At the r²SCAN level, the (111) facet of Cu₂O (space group Pn-3m, #224) (4.9 Å film) shows an ionization potential of 5.27 eV. Experimentally, the (111) surface of Cu2O (Pn-3m) has an ionisation energy of 5.62 eV (cuprite, simple cubic, (111) face, 300 K, photoemission with 6 eV laser light).
According to PBE+D3(BJ), the (010) facet of SSeTeZn₃ (space group Cm, #8) (8.2 Å film) has an ionization potential of 5.64 eV.
At the HSE06@PBE level, the (11-20) facet of Al₂AsP (space group P3m1, #156) (3.9 Å film) shows an ionization potential of 6.30 eV.
According to r²SCAN+D3(BJ), an atomically thin sheet of SeTeW (space group R3m, #160) (1 layer) (remark: doubtful) has an ionization potential of 4.73 eV.
At the r²SCAN level, the (110) facet of tetragonal O₄PY (4.9 Å film) shows an ionization potential of 7.64 eV.
According to GGA-PBE, a thin (100)-oriented layer of O₄SiSn (about 9 Å thick (on the ordered crystal's own axes)) has an ionization potential of 7.39 eV.
According to DFT-LDA, an atomically thin sheet of BrPW (space group R3m, #160) (1 layer) (remark: doubtful) has an ionization potential of 6.12 eV.
At the HSE06@PBE level, a sheet of 2H-WTe2 (space group P63/mmc) (1 layer) shows an ionization potential of 4.82 eV.
According to PBE+D3, the (11-20) facet of Al₃As₂P (space group P3m1, #156) (4.0 Å film) has an ionization potential of 5.76 eV.
According to DFT-LDA, the (11-20) facet of SSeZn₂ (space group P3m1, #156) (3.9 Å film) has an ionization potential of 6.35 eV.
According to GGA-PBEsol, a (100) film of SiO2 (about 8 Å thick) has an ionization potential of 8.62 eV.
According to GGA-PBE, the (110) facet of CdTe (4.7 Å film) has an ionization potential of 5.40 eV. As measured, it has an ionisation energy of 5.79 eV (single crystal, (110) face, 1x1 surface).